{"compound": "Si2CO6", "space_group": "C2", "method": "PBE0@PBE", "theoretical minimum direct energy gap [eV]": 9.196}
{"compound": "TlSbO2", "space_group": "P4mm", "system": "-2.25% (001) biaxial strain", "method": "PBEsol+D3(BJ)", "ΔE vs. the undeformed cell [meV atom⁻¹]": 10.47, "average in-plane stress (tensile positive) [GPa]": -4.427}
{"compound": "ordered In0.5Ga0.5N", "space_group": "P3m1", "system": "uniaxial strain ∥ [0001]: +1%, transverse dimensions constant", "method": "PBE", "ΔE vs. the undeformed cell [meV atom⁻¹]": 1.111, "axial stress under uniaxial loading (tensile positive) [GPa]": 2.773}
{"compound": "Hf2TiNbN4", "space_group": "R3m", "system": "+2% (0001) biaxial strain", "method": "PBEsol", "lattice parameter a [angstrom]": 3.170, "lattice constant c [angstrom]": 29.90, "calculated density [g/cm3]": 10.60, "mean nearest-neighbor separation [angstrom]": 2.198, "min. Nb–1NN distance [angstrom]": 2.209, "distance from Nb to its farthest first-shell neighbor [angstrom]": 2.232}
{"compound": "quartz-type gallium arsenate", "system": "-3% (11-20) biaxial strain", "method": "LDA", "electron band mass [m_0]": 0.44}
{"compound": "TiFe2Co2Ni7", "space_group": "P-4m2", "method": "PBEsol", "D(E) averaged from about 0.4 eV below to about 0.4 eV above E_F [states/eV per atom]": 0.815, "spin polarization near the Fermi level [%]": -37.67, "highest spin moment of any atom [Bohr magnetons]": 2.778}
{"compound": "ordered AlSe0.5S0.5", "space_group": "R3m", "method": "LDA", "bulk modulus B_0 [GPa]": 36}
{"compound": "ZrSi7C8", "space_group": "P3m1", "method": "GLLB-SC", "hole eff. mass (directional harmonic avg.) [m_0]": 0.422}
{"compound": "KCuO", "space_group": "P4/mmm", "method": "PBE", "theoretical bandgap [eV]": 0.46}
{"compound": "NiCu", "space_group": "Cmmm", "method": "revPBE", "remark": "doubtful: it includes the strain energy of another functional's geometry", "ΔE_f [eV/atom]": 0.10}
{"compound": "AuBiNF", "space_group": "P3m1", "method": "PW91", "theoretical bandgap [eV]": 0.60}
{"compound": "ordered Si0.125Ge0.875", "space_group": "P-43m", "system": "-0.8% (111) biaxial strain", "method": "LDA", "theoretical minimum direct energy gap [eV]": 0.501}
{"compound": "VSnS4", "space_group": "P3m1", "method": "PET-OMat-S+D3(BJ) (machine-learned potential)", "elastic modulus C44 [GPa]": 7.21}
{"compound": "rock-salt indium nitride", "method": "SevenNet-l3i5 (machine-learned potential)", "cell volume per atom [Å3/atom]": 13.1, "experimental value": "InN (P63mc): volume 15.39 Å³/atom (diffraction)"}
{"compound": "VNbS4", "system": "2D slab", "method": "LDA", "theoretical bandgap [eV]": 0.00}
{"compound": "SnCdO2", "space_group": "P4/nmm", "system": "in the unit cell of SnGeO2", "method": "rev-vdW-DF2", "mean nearest-neighbor separation [angstrom]": 2.197, "⟨d⟩ from the Cd site to its 4 NNs [angstrom]": 2.167}
{"compound": "scandium niobate (ScNbO4)", "space_group": "P-4m2", "system": "pressure: 3 GPa", "method": "PET-OMat-S (machine-learned potential)", "cell volume per atom [Å3/atom]": 10.8}
{"compound": "WPI", "space_group": "P-6m2", "method": "LDA", "electronic DOS g(E_F) [states/eV per atom]": 0.547}
{"compound": "TiHfCN", "space_group": "P4/mmm", "system": "under uniaxial strain of -0.8% in the [001] direction", "method": "r2SCAN", "lowest zone-centre optic mode frequency (negative when imaginary) [1/cm]": 220.4}
{"compound": "ordered TlCl0.5Br0.5", "space_group": "R-3m", "method": "WC", "cell volume per atom [Å3/atom]": 33.6}
{"compound": "CoPt2Cu", "space_group": "P2/m", "method": "PBE", "magnetization M [Bohr magnetons per atom]": 0.56}
{"compound": "ordered In0.25Al0.75P0.5Sb0.5", "space_group": "Pm", "method": "PBE", "calculated density [g/cm3]": 3.954, "mean nearest-neighbor separation [angstrom]": 2.505, "lattice parameter a [angstrom]": 6.851, "unit-cell parameter b [angstrom]": 4.178, "lattice constant c [angstrom]": 7.354, "β (conventional cell) [degrees]": 90.46}
{"compound": "cubic double perovskite strontium zinc tungstate", "system": "pressure: 2 GPa", "method": "GLLB-SC", "remark": "doubtful", "hole eff. mass (directional harmonic avg.) [m_0]": 0.769}
{"compound": "LiCaPb2", "space_group": "F-43m", "method": "MACE-MPA-0 (machine-learned potential)", "remark": "without LO-TO splitting", "highest-frequency Γ mode without LO–TO splitting [1/cm]": 195}